DFT results

compound  space group  functional  remark  result  lab value
RbFeBr₃  C2/c  r2SCAN+U+rVV10  -  theoretical minimum direct band gap 3.14 eV  -
Mg2SiO4  I-42d  hybrid DFT (HSE06)  -  theoretical minimum direct band gap 6.44 eV; theoretical band gap with SOC 6.39 eV  Mg2SiO4 (forsterite, Pnma): band gap = 8.8 eV
C₉H₁₀NO₁₂Tb  P-1  r2SCAN+rVV10  4f levels left out  theoretical minimum direct band gap 3.49 eV  -
AgPdBr3  P-1  hybrid DFT (HSE06)  -  theoretical minimum direct band gap 2.35 eV; theoretical band gap with SOC 2.26 eV  -
Gd2Mo3O12  P-421m  hybrid DFT (HSE06)  -  theoretical minimum direct band gap 5.10 eV  -
KTa(PO₄)₂  P-3  DFT (r2SCAN)  -  theoretical minimum direct band gap 4.28 eV; theoretical band gap with SOC 4.12 eV  -
HgVSbCl₆  P312  hybrid DFT (HSE06)  -  theoretical minimum direct band gap 1.47 eV; theoretical band gap with SOC 1.43 eV  -
AlZrBr7  Pc  r2SCAN+rVV10  -  theoretical minimum direct band gap 3.48 eV  -
LiCuUS4  Imm2  hybrid DFT (HSE06)  -  theoretical minimum direct band gap 1.47 eV  -
LiCa₂AtO₆  R-3  hybrid DFT (HSE06)  -  theoretical minimum direct band gap 3.32 eV; theoretical band gap with SOC 3.16 eV; theoretical smallest same-k valence-to-conduction gap with SOC 3.36 eV  -
elpasolite Cs₂NaYbCl₆  -  hybrid DFT (HSE06)  -  theoretical minimum direct band gap 3.69 eV  -
K2Ni(H2P2O7)2·2H2O  P-1  r2SCAN+U  -  theoretical minimum direct band gap 5.13 eV  -
CaSc₂HfS₆  R3  hybrid DFT (HSE06)  -  theoretical minimum direct band gap 2.87 eV; theoretical band gap with SOC 2.83 eV; theoretical smallest same-k valence-to-conduction gap with SOC 2.85 eV  -
BaAg₂TeSe₄  I222  hybrid DFT (HSE06)  -  theoretical minimum direct band gap 0.25 eV; theoretical band gap with SOC 0.24 eV; theoretical smallest same-k valence-to-conduction gap with SOC 0.24 eV  -
C₈H₆BrN₃O₂  P-1  hybrid DFT (HSE06)  -  theoretical minimum direct band gap 3.94 eV; theoretical band gap with SOC 3.75 eV  -
YCuTe₂  P3m1  hybrid DFT (HSE06)  -  theoretical minimum direct band gap 2.10 eV; theoretical band gap with SOC 0.87 eV; theoretical smallest same-k valence-to-conduction gap with SOC 1.84 eV  YCuTe2 (low-temperature trigonal, P-3m1): band gap = 0.6 eV (ceramic)
BaAg2Te2  P-1  hybrid DFT (HSE06)  -  theoretical minimum direct band gap 1.66 eV; theoretical band gap with SOC 1.48 eV; theoretical smallest same-k valence-to-conduction gap with SOC 1.48 eV  -
Ba₂SeO₅  I4mm  hybrid DFT (HSE06)  -  theoretical minimum direct band gap 3.86 eV; theoretical band gap with SOC 3.86 eV  -
K3La2InS6  C2/m  r2SCAN+rVV10  -  theoretical minimum direct band gap 2.52 eV  -
BaGa₄Se₇  Pc  hybrid DFT (HSE06)  -  theoretical minimum direct band gap 2.61 eV; theoretical band gap with SOC 2.53 eV  band gap = 2.73 eV
LiAgPdCl₆  P4₂nm  hybrid DFT (HSE06)  -  theoretical minimum direct band gap 1.14 eV; theoretical band gap with SOC 1.11 eV  -
CsPuSnCl₆  C2  hybrid DFT (HSE06)  -  theoretical minimum direct band gap 3.47 eV  -
ordered Na₀.₅Li₀.₅Br  I-42d  hybrid DFT (HSE06)  -  theoretical minimum direct band gap 5.64 eV; theoretical band gap with SOC 5.48 eV; theoretical smallest same-k valence-to-conduction gap with SOC 5.48 eV  -
C3HI2NS  P21/c  hybrid DFT (HSE06)  -  theoretical minimum direct band gap 3.95 eV; theoretical band gap with SOC 3.80 eV; theoretical smallest same-k valence-to-conduction gap with SOC 3.92 eV  -